With PET-OMat-S (machine-learned potential), we obtain for ordered Ba2PCl0.2Br0.8 (space group R-3m, no. 166) a shear modulus (Hill average) of 14.69 GPa, a Young's modulus (Hill average) of 36.93 GPa, an elastic constant C11 of 50.40 GPa, an elastic constant C12 of 15.44 GPa, an elastic constant C13 of 15.53 GPa and an elastic constant C33 of 36.49 GPa. Calculations on Mg6S2Se3Te (space group C2, no. 5) with PET-OMAD-S (machine-learned potential) yield a shear modulus (Hill average) of 14.28 GPa, a Young's modulus (Hill average) of 38.82 GPa, a Poisson's ratio (Hill average) of 0.360, a longitudinal speed of sound in a polycrystal of 4.607 km/s, a transverse speed of sound in a polycrystal of 2.157 km/s and an elastic Debye temperature of 244.3 K. Calculations on C3GePb4 (space group Amm2, no. 38) with PET-MAD-S 1.6 (machine-learned potential) yield a shear modulus (Hill average) of 30.48 GPa and a Young's modulus (Hill average) of 78.75 GPa. With PET-OMat-S (machine-learned potential), we obtain for InGa3Al2P6 (space group P-4m2) a shear modulus (Hill average) of 44.95 GPa, a Young's modulus (Hill average) of 112.3 GPa, an elastic constant C11 of 142.1 GPa, an elastic constant C12 of 27.42 GPa, an elastic constant C13 of 53.79 GPa and an elastic constant C33 of 116.4 GPa. Calculations on AlO6Sr2V (space group Fm-3m, no. 225) with CHGNet 0.3.0 (machine-learned potential) yield a shear modulus (Hill average) of 74.81 GPa, a Young's modulus (Hill average) of 193.5 GPa, an elastic constant C11 of 232.1 GPa, an elastic constant C12 of 118.0 GPa, an elastic constant C44 of 89.71 GPa and a Poisson's ratio (Hill average) of 0.293. With PET-OMAD-S+D3(BJ) (machine-learned potential), we obtain for Bi2SbTe3 (space group P3m1, no. 156) a shear modulus (Hill average) of 18.21 GPa, a Young's modulus (Hill average) of 48.21 GPa, an elastic constant C11 of 67.76 GPa, an elastic constant C12 of 25.30 GPa, an elastic constant C13 of 41.30 GPa and an elastic constant C33 of 59.76 GPa. Experimentally, CdSe (F-43m) has a Young's modulus of 53 GPa (film, on GaSb (211)B substrate, nanoindentation). Experimentally, CdSe (P63mc) has a shear modulus of 15.3 GPa. With optB86b-vdW, we obtain for sphalerite-type cadmium(II) selenide a shear modulus (Hill average) of 13.55 GPa, a Young's modulus (Hill average) of 37.23 GPa, an elastic constant C11 of 59.16 GPa, an elastic constant C12 of 44.19 GPa and an elastic constant C44 of 20.15 GPa. Calculations on ordered Sn0.5Si0.5O2 (space group F-43m, no. 216) with PBEsol yield a shear modulus (Hill average) of 22.70 GPa, a Young's modulus (Hill average) of 63.70 GPa, an elastic constant C11 of 124.3 GPa, an elastic constant C12 of 101.9 GPa and an elastic constant C44 of 36.29 GPa. With SevenNet-l3i5 (machine-learned potential), we obtain for CuAu-type In0.5Ga0.5P a shear modulus (Hill average) of 37.84 GPa, a Young's modulus (Hill average) of 94.46 GPa, an elastic constant C11 of 116.8 GPa, an elastic constant C12 of 27.05 GPa, an elastic constant C13 of 43.08 GPa and an elastic constant C33 of 102.5 GPa. With MACE-MPA-0 (machine-learned potential), we obtain for ScGa3O6 (space group P-3m1) a shear modulus (Hill average) of 75.53 GPa, a Young's modulus (Hill average) of 197.9 GPa, an elastic constant C11 of 275.2 GPa, an elastic constant C12 of 160.4 GPa, an elastic constant C13 of 110.2 GPa and an elastic constant C33 of 258.7 GPa. With PET-OMAD-S (machine-learned potential), we obtain for CaAl2Si2-type As2BaCd2 (space group P-3m1, no. 164) a shear modulus (Hill average) of 26.00 GPa, a Young's modulus (Hill average) of 65.84 GPa, an elastic constant C11 of 88.88 GPa, an elastic constant C12 of 28.23 GPa, an elastic constant C13 of 28.62 GPa and an elastic constant C33 of 75.29 GPa. With PET-MAD-S 1.6 (machine-learned potential), we obtain for PtPd3Ge2Si2 (space group Pm) a shear modulus (Hill average) of 60.82 GPa, a Young's modulus (Hill average) of 159.5 GPa, a Poisson's ratio (Hill average) of 0.311, a longitudinal speed of sound in a polycrystal of 4.823 km/s, a transverse speed of sound in a polycrystal of 2.525 km/s and an elastic Debye temperature of 336.7 K. Calculations on zinc-blende SiGe (space group F-43m) with GFN1-xTB (tight binding) yield a shear modulus (Hill average) of 39.29 GPa, a Young's modulus (Hill average) of 100.6 GPa and an energy relative to the Cm structure of 11.32 meV/atom. With MACE-MPA-0 (machine-learned potential), we obtain for Fe3NiSi8 (space group Pmmm, no. 47) a shear modulus (Hill average) of 31.16 GPa and a Young's modulus (Hill average) of 87.50 GPa. In experiments on HgSe (F-43m), the shear modulus is 14.8 GPa (isotropic average of measured elastic constants) and the C44 is 22 GPa (single crystal, 298 K). Calculations on zinc-blende HgSe (space group F-43m) with RPBE yield a shear modulus (Hill average) of 11.84 GPa, a Young's modulus (Hill average) of 32.72 GPa and an elastic constant C44 of 19.49 GPa. When PbS (Fm-3m) is measured, the shear modulus is 32.6 GPa (galena, isotropic mean value for mineral), the Young's modulus is 71.5 GPa (galena), the C11 is 127 GPa (rock salt, 300 K), the C12 is 29.8 GPa (300 K) and the C44 is 23 GPa (300 K). Calculations on galena (PbS) (space group Fm-3m) with PBE yield a shear modulus (Hill average) of 30.36 GPa, a Young's modulus (Hill average) of 76.49 GPa, an elastic constant C11 of 125.9 GPa, an elastic constant C12 of 16.70 GPa and an elastic constant C44 of 20.04 GPa. With revTPSS, we obtain for cubic perovskite cesium calcium tribromide a shear modulus (Hill average) of 11.52 GPa, a Young's modulus (Hill average) of 29.00 GPa, an elastic constant C11 of 45.30 GPa, an elastic constant C12 of 7.40 GPa and an elastic constant C44 of 8.16 GPa. Calculations on Bi2RuAlO6 (space group R-3) with MACE-MPA-0 (machine-learned potential) yield a shear modulus (Hill average) of 46.91 GPa, a Young's modulus (Hill average) of 123.7 GPa, a Poisson's ratio (Hill average) of 0.318, a longitudinal speed of sound in a polycrystal of 4.460 km/s, a transverse speed of sound in a polycrystal of 2.304 km/s and an elastic Debye temperature of 334.9 K. With MACE-MPA-0 (machine-learned potential), we obtain for Fe2NaS4 (space group P2/m, no. 10) a shear modulus (Hill average) of 19.33 GPa, a Young's modulus (Hill average) of 50.14 GPa, a Poisson's ratio (Hill average) of 0.297, a longitudinal speed of sound in a polycrystal of 4.431 km/s, a transverse speed of sound in a polycrystal of 2.382 km/s and an elastic Debye temperature of 300.5 K. Calculations on ordered Cd0.25Zn0.75O (space group Amm2, no. 38) with PBEsol yield a shear modulus (Hill average) of 26.64 GPa, a Young's modulus (Hill average) of 74.36 GPa, a Poisson's ratio (Hill average) of 0.396, a longitudinal speed of sound in a polycrystal of 5.182 km/s and a transverse speed of sound in a polycrystal of 2.153 km/s. With PBE, we obtain for Eu3GaO (space group Pm-3m, no. 221) a shear modulus (Hill average) of 26.82 GPa, a Young's modulus (Hill average) of 68.29 GPa, an elastic constant C11 of 82.83 GPa, an elastic constant C12 of 33.79 GPa, an elastic constant C44 of 28.48 GPa and a largest spin moment on one atom of 6.593 μB. Experimentally, GaN (P63mc) has a shear modulus of 118 GPa, a Young's modulus of 308 GPa (single crystal), a C11 of 390 GPa (single crystal, 300 K), a C12 of 145 GPa (wurtzite) and a C13 of 106 GPa (single crystal, 300 K). Calculations on wurtzite GaN (space group P63mc) with LDA yield a shear modulus (Hill average) of 113.2 GPa, a Young's modulus (Hill average) of 286.6 GPa, an elastic constant C11 of 367.4 GPa, an elastic constant C12 of 139.3 GPa and an elastic constant C13 of 101.7 GPa. Calculations on CdAl2O4 (cadmium aluminum oxide) (space group Fd-3m, no. 227) (at the lattice parameters of ZnAl2O4) with CHGNet 0.3.0 (machine-learned potential) yield a shear modulus (Hill average) of 36.81 GPa, a Young's modulus (Hill average) of 105.6 GPa, an elastic constant C11 of 286.7 GPa, an elastic constant C12 of 258.5 GPa, an elastic constant C44 of 68.44 GPa and a Poisson's ratio (Hill average) of 0.434. Calculations on Cu3Ni3Sn2 (space group Pm, no. 6) with PET-OMat-S (machine-learned potential) yield a shear modulus (Hill average) of 44.51 GPa, a Young's modulus (Hill average) of 120.5 GPa, a Poisson's ratio (Hill average) of 0.353, a longitudinal speed of sound in a polycrystal of 4.606 km/s, a transverse speed of sound in a polycrystal of 2.195 km/s and an elastic Debye temperature of 308.1 K.